{"compound": "Au1 C2 Hf4 Zn1", "space_group": "#187", "method": "DFT (r2SCAN)", "volume [Å³/atom]": 16.2}
{"compound": "Cd1 Pb6 Se8 Sn1", "space_group": "#10", "system": "-1% uniaxial strain along [100]", "method": "DFT (PBEsol)", "volume [Å³/atom]": 27.1}
{"compound": "Cu1 Ir6 Ti5", "space_group": "#71", "method": "HSEsol", "volume [Å³/atom]": 14.2}
{"compound": "Sr2ZrPbO6", "space_group": "I4/m", "method": "DFT (r2SCAN)", "volume [Å³/atom]": 14.3}
{"compound": "In3 Mn1 Ni2", "space_group": "#123", "system": "at 1.5 GPa", "method": "PET-OMat-S (machine-learned potential)", "volume [Å³/atom]": 16.0}
{"compound": "Pb3 Se1 Te2", "space_group": "#164", "method": "PET-OMAD-S (machine-learned potential)", "volume [Å³/atom]": 31.7}
{"compound": "cinnabar-type HgSe", "method": "PET-OMAD-S+D3(BJ) (machine-learned potential)", "volume [Å³/atom]": 23.7, "measured": "HgSe (F-43m): volume = 28.15 Å³/atom (diffraction)"}
{"compound": "Ni4 Pt1 Ru1 Si6", "space_group": "#25", "method": "hybrid DFT (HSE06)", "volume [Å³/atom]": 12.1}
{"compound": "Ge6 Si1 Sn5", "space_group": "#156", "system": "-3% biaxial strain in the (0001) plane", "method": "PET-OMAD-S (machine-learned potential)", "volume [Å³/atom]": 26.2}
{"compound": "Fe7 Ir1", "space_group": "#123", "method": "DFT (PBEsol)", "volume [Å³/atom]": 11.6}
{"compound": "tetragonal CHN", "space_group": "#107", "method": "optB86b-vdW", "volume [Å³/atom]": 12.7}
{"compound": "MnC18N5H16O4", "space_group": "P-1", "system": "+1.5% uniaxial strain along [001]", "method": "r2SCAN+rVV10", "volume [Å³/atom]": 9.4, "measured": "unstrained MnC18N5H16O4 (P-1): volume = 9.96 Å³/atom (296 K, diffraction)"}
{"compound": "Bi1 O2", "space_group": "#141", "method": "DFT (PBEsol)", "volume [Å³/atom]": 17.6, "measured": "Bi1 O2 (P21/m): volume = 23.80 Å³/atom (298 K, diffraction)"}
{"compound": "Fe8 Mn1 Pt3", "space_group": "#10", "method": "hybrid DFT (HSE06)", "remark": "not the ground state; doubtful", "volume [Å³/atom]": 13.9}
{"compound": "Cd1 Mg6 Pd4 Si4 Zn1", "space_group": "#8", "method": "DFT (PBEsol)", "volume [Å³/atom]": 16.7}
{"compound": "Cr2 Pd1 Te6", "space_group": "#162", "system": "at 2 GPa", "method": "MS-B86bl", "volume [Å³/atom]": 24.3}
{"compound": "rock-salt SrS", "space_group": "Fm-3m", "method": "AM05", "volume [Å³/atom]": 27.0, "measured": "volume = 27.27 Å³/atom (diffraction)"}
{"compound": "Cd5 O1 Te4", "space_group": "#119", "system": "-1.2% uniaxial strain along [001]", "method": "SevenNet-0+D3(BJ) (machine-learned potential)", "remark": "doubtful: it relaxed to a cell whose proportions differ from the given one's by over 8%", "volume [Å³/atom]": 30.0}
{"compound": "Al5 Cu3 Ru1", "space_group": "#119", "method": "PET-OMat-S (machine-learned potential)", "volume [Å³/atom]": 15.7}
{"compound": "Fe6Ga2N", "space_group": "P4/mmm", "system": "+2.4% biaxial strain in the (001) plane", "method": "SevenNet-l3i5 (machine-learned potential)", "volume [Å³/atom]": 11.4}
{"compound": "Ge1 Te2", "space_group": "#92", "method": "DFT (r2SCAN)", "volume [Å³/atom]": 35.1}
{"compound": "Ba1 Cu1 O1 S1", "space_group": "#47", "system": "+1.5% uniaxial strain along [001]", "method": "DFT (r2SCAN)", "volume [Å³/atom]": 20.2}
{"compound": "Be1 Cd7 S6 Se2", "space_group": "#156", "method": "SevenNet-0 (machine-learned potential)", "volume [Å³/atom]": 25.5}
{"compound": "Se4 Ti1 Zr1", "space_group": "#10", "method": "r2SCAN+D3(BJ)", "volume [Å³/atom]": 23.7, "measured": "volume = 23.13 Å³/atom (diffraction)"}